crystal, space group, case, theory, remark, result, observed
Ca₃Cl₂Cu₂O₄, I4/mmm, +1.2% strain applied along the [001] axis, r2SCAN, -, volume 14.5 Å³ per atom, -
hawleyite (cadmium sulfide), -, -, PBE+D3(BJ), -, Poisson's ratio (Hill average) 0.378; longitudinal speed of sound in a polycrystal 4.114 km/s; transverse speed of sound in a polycrystal 1.821 km/s; elastic Debye temperature 208.4 K, "CdS (P63mc): Poisson's ratio = 0.364 (isotropic average of measured elastic constants), transverse speed of sound = 1.76 km/s; CdS (hexagonal, point group 6mm, P63mc): longitudinal speed of sound = 4500 m/s, or 4.5 km/s (single crystal, extensional mode); CdS (wurtzite, P63mc): Debye temperature = 219.32 K (from elastic constants)"
sodium orthoantimonate, I4̄3m, -, r2SCAN, -, hole mass (harmonic mean over directions) 2.232 m_e, -
GeSi₂, Imm2, -, GW (G0W0@PBE), -, calculated smallest direct gap 1.552 eV, -
cubic CsPbBr3, Pm-3m, -, PBEsol, -, formation energy -1.41 eV per atom, -
SSe₃Zr₂, P3m1, -, rev-vdW-DF2, -, density 5.114 g/cm³; mean distance to the nearest neighbour 2.653 Å; lattice constant a 3.738 Å; lattice constant c 12.12 Å; mean distance from the Zr site to its 6 nearest neighbours 2.664 Å, -
scandium aluminate, Cm, in the unit cell of InAlO₃, vdW-DF2, -, calculated smallest direct gap 3.591 eV, -
ramsdellite manganese dioxide, Pnma, -, revTPSS, doubtful, mean electron effective mass 2.36 electron masses, -
zinc-blende boron arsenide, -, -, HSE06, -, calculated band gap 1.92 eV, band gap = 1.82 eV (zincblende)
brookite titanium dioxide, -, (010)-plane biaxial strain: +1.6%, PBE0, -, calculated smallest direct gap 4.619 eV, "unstrained TiO2 (brookite, Pbca): band gap = 3.12 eV"
AlGa₂InSb₄, R3m, -2% strain applied along the [112̄0] axis, PBEsol, -, lattice constant c 43.35 Å; density 5.325 g/cm³; mean distance to the nearest neighbour 2.667 Å; shortest distance from Ga to its first shell of neighbours 2.648 Å; longest distance from Ga to its first shell of neighbours 2.680 Å; mean transverse strain 0.509 %, -
HfN₆Ti₂Zr₃, Amm2, (001)-plane biaxial strain: -1.5%, PBEsol, -, volume 10.8 Å³ per atom, -
Co₂Ni₃PdRu₂, Pmm2, -, WC, -, density of states within about 0.2 eV of the Fermi level 1.555 states/eV per atom; spin polarisation near the Fermi level -9.56 %; largest spin moment on one atom 1.478 μB, -
Mo₃ReS₈, P6̄m2, -, PBE+D3(BJ), -, volume 17.2 Å³ per atom, -
tantalum phosphide, P6̄m2, -, PBEsol, -, density 11.35 g/cm³; mean distance to the nearest neighbour 2.519 Å; lattice constant a 3.285 Å; lattice constant c 3.316 Å; mean distance from the Ta site to its 6 nearest neighbours 2.519 Å, TaP (α): density = 11.04 g/cm³ (X-ray)
strontium zirconate, Pnma, -1% strain applied along the [010] axis, rigid-ion Morse (force field), -, volume 13.9 Å³ per atom, unstrained SrZrO3 (Pnma): volume = 13.79 Å³/atom (diffraction)
PSbSe₆V₂, -, freestanding sheet, PBE, -, net magnetic moment 0.40 μB per atom, -
As₃Mg₂Sn₂, R3m, (101̄0)-plane biaxial strain: -1%, PBE, -, volume 23.7 Å³ per atom, -
Ba3Cu2As4, C2/m, -, PET-OMat-S (machine-learned potential), without LO-TO splitting, highest zone-center phonon frequency 229 cm⁻¹, -
SnSi7C8, R3m, +2% uniaxial strain along [11-20], HSEsol, -, calculated band gap 0.97 eV, -
In3GaP4, P3m1, +1% uniaxial strain along [1-100], SevenNet-0 (machine-learned potential), -, "energy relative to the unstrained cell 0.592 meV/atom; uniaxial stress, positive in tension 0.767 GPa", -
Mo2Ir, Fm-3m, -, r2SCAN, doubtful: it includes the strain energy of another functional's geometry, formation energy 0.54 eV per atom, -
S₂Se₂TaW, P3m1, -, PBE+D3(BJ), -, density of states within about 0.4 eV of the Fermi level 0.343 states/eV per atom, -
L10 InMg, -, (110)-plane biaxial strain: -2%, PET-OMat-S (machine-learned potential), doubtful: it relaxed to a cell whose proportions differ from the given one's by over 8%, "energy relative to the unstrained cell 3.964 meV/atom; mean in-plane stress, positive in tension -1.443 GPa", -